DFT results

r2SCAN run on trirutile ZnTa2O6, at the r2SCAN+rVV10 geometry finished: high-frequency dielectric constant = 5.10
HSEsol run on t-Na3SbS4 finished: calculated bandgap = 3.13 eV
PBE0 run on EuSe2 (space group I4/mcm, #140) finished: volume per atom = 27.0 A^3/atom
r2SCAN run on O3-LiCoO2 (remark: without LO-TO splitting) finished: highest optical phonon frequency at Γ = 609 cm⁻¹; vs expt.: highest zone-centre phonon = 595 cm⁻¹ (rhombohedral layered, Raman spectroscopy)